First-principles data

Q: What does evGW0@r2SCAN give for Bi3NbO7 [C2221] (+1.6% biaxial strain in the (010) plane)?
A: The calculated smallest direct gap is 3.126 eV.

Task: estimate the HSE06 result for Na2SiSe3 [Cmc21] (+1% biaxial strain in the (001) plane, other dimensions held).
Answer: calculated smallest direct gap 3.378 eV, directionally averaged hole effective mass (harmonic mean) 1.017 mₑ, total energy per atom referenced to zero strain 0.649 meV/atom and average in-plane stress (tensile positive) 0.609 GPa

Task: estimate the r2SCAN0 result for In2Ga4Te5Se [Cm, no. 8].
Answer: calculated smallest direct gap 2.348 eV

Task: estimate the r2SCAN result for ZnHg3S4 [R3m, no. 160].
Answer: calculated smallest direct gap 0.191 eV

Task: estimate the r2SCAN result for AgInTeS [I212121, no. 24] (+2% strain along [100], no Poisson relaxation).
Answer: calculated smallest direct gap 0.657 eV

Task: estimate the PBEsol result for CdBe7S5Se3 [P3m1, no. 156].
Answer: calculated smallest direct gap 1.963 eV

Q: What does LDA (VWN) give for SrMgPF [P4/nmm]?
A: The calculated smallest direct gap is 1.680 eV.

Task: estimate the r2SCAN+D3(BJ) result for SO2 [Aea2, no. 41].
Answer: calculated smallest direct gap 3.612 eV

Task: estimate the DD-RSH-CAM result for C2H18CdN2O12S2 [P-1] (+1.6% biaxial strain in the (001) plane).
Answer: calculated smallest direct gap 9.943 eV

Q: What does MN12-SX give for Ge6SSe4Te [Cm, no. 8] (at 4.5 gigapascals)?
A: The calculated smallest direct gap is 1.120 eV.

Q: What does rev-vdW-DF2 give for SnCdSeTe [P63mc, no. 186]?
A: The calculated smallest direct gap is 0.501 eV.

Q: What does HSE06 give for Mg2HgZnSeTe3 [Pmm2, no. 25]?
A: The calculated smallest direct gap is 1.775 eV.

Task: estimate the HSE06 result for CsHgNO3Cl2 [P63/mmc, no. 194].
Answer: calculated smallest direct gap 4.876 eV
Experiment gives it a band gap of 3.1 eV.

Q: What does HSE06 give for CsLaTe2 [P63/mmc, no. 194] (in the unit cell of CsEuTe2)?
A: The calculated smallest direct gap is 2.564 eV.

Q: What does HSE06+D3(BJ) give for Al2GaPAs2 [Imm2] (+4.5% shear strain between [100] and [001])?
A: The calculated smallest direct gap is 2.376 eV.

Task: estimate the HSE06 result for Ga2Si2O7 [C2/m, no. 12] (-3.6% strain along [001], no Poisson relaxation).
Answer: calculated smallest direct gap 5.918 eV

Q: What does AM05 give for YHf2NbO8 [I-4m2]?
A: The calculated smallest direct gap is 2.737 eV.

Q: What does r2SCAN give for CdBi2O6 [P-31m, no. 162]?
A: The calculated smallest direct gap is 0.554 eV.

Q: What does HSE06 give for BaNaBiS3 [P21/m, no. 11]?
A: The calculated smallest direct gap is 2.018 eV.

Task: estimate the PBEsol0 result for C4Cl3CoO4Si [R3, no. 146].
Answer: calculated smallest direct gap 6.189 eV

Q: What does M05-2X give for C6H6N2O2Te [P-1, no. 2]?
A: The calculated smallest direct gap is 5.680 eV.

Q: What does r2SCAN give for Pb2SnS3 [Immm, no. 71] (initial space group Imm2)?
A: The calculated smallest direct gap is 0.192 eV.

Task: estimate the evGW0@PBEsol result for PbZrSi2O7 [C2, no. 5].
Answer: calculated smallest direct gap 5.479 eV

Q: What does rVV10 give for TiSHCl [R3m, no. 160]?
A: The calculated smallest direct gap is 1.349 eV.